Simulation summary

Crystal, Symmetry, Case, Theory, Remark, Result, measured
K2Au2GeSe4, Fddd, -, PET-MAD-S 1.6 (machine-learned potential), -, mean atomic volume 28.5 A^3/atom, -
MgCdZn4O6, Cm, -, DFT-PBE, -, average nearest-neighbor distance around Mg (CN = 4) 2.011 angstrom; average nearest-neighbor distance around Cd (CN = 4) 2.199 angstrom, -
rhombohedral antimony telluride, R-3m, -, PBE+D3(BJ), -, mean atomic volume 31.5 A^3/atom, volume 31.24 Å³/atom (diffraction)
HfPtS4, P2/m, "nanosheet, 1L", optB88-vdW, doubtful: the cell's symmetry or starting geometry may have kept it from a lower structure, effective mass of electrons 0.37 mₑ, -
ordered In0.6Ga0.2Al0.2P0.2As0.8, Cm, -, DFT-r2SCAN, -, average nearest-neighbor distance around Ga (CN = 4) 2.471 angstrom; average nearest-neighbor distance around In (CN = 4) 2.616 angstrom, -
γ-MoNi3, -, "(100)-oriented surface, film thickness 8.5 Å", EAM (force field), -, surface formation energy 1.69 J/m², -
ordered AlAs0.25Sb0.75, R3m, "(11-20)-oriented surface, film thickness 10.7 Å", DFT-PBEsol, -, IP 4.95 eV, -
La2NP, R-3m, "Ca_La, on 1 of 14 sublattice sites", DFT-PBE, -, unit-cell parameter a 3.967 angstrom; length of lattice vector c 20.01 angstrom; average distance from the dopant site to its 6 nearest neighbors 2.933 angstrom; volume change per atom -0.252 %, -
ordered Ga0.5Al0.5P, P3m1, "(11-20)-oriented surface, film thickness 7.8 Å", DFT-PBEsol, doubtful: it includes the strain energy of another functional's geometry, surface formation energy 0.86 J/m², -
Ca2Pt3O8, R-3m, -, DFT-PBE, -, ΔH_f -1.38 eV per atom, -
defect chalcopyrite cadmium gallium selenide, -, "Ag_Cd, on 1 of 5 sublattice sites", DFT-PBEsol, doubtful, total spin magnetic moment of the cell 0.168 Bohr magnetons; highest spin moment of any atom 0.024 Bohr magnetons, -
La4S3Te3, Cm, "I substituting for Te (site 3 of 3), 1 in 9", PBE+D3(BJ), -, unit-cell parameter a 7.615 angstrom; b 4.400 angstrom; average distance from the dopant site to its 3 nearest neighbors 3.218 angstrom; volume change per atom -0.601 %, -
silicon carbide (SiC), P3m1, "(11-20)-oriented surface, film thickness 9.3 Å", DFT-PBE, -, work function 4.79 eV, SiC (phase not stated): work function 3.5 eV (thermionic emission)
monoclinic sodium nickel oxide, -, "(100)-oriented surface, film thickness 10.0 Å", LDA+U, -, EA 5.90 eV, -
FeCo2Ni, P4/mmm, -, WC, -, magnetization M 1.57 μB/atom, -
Cs4As3Cl3, Cm, -, DFT-r2SCAN, -, average distance from As to the nearest atom 2.280 angstrom, -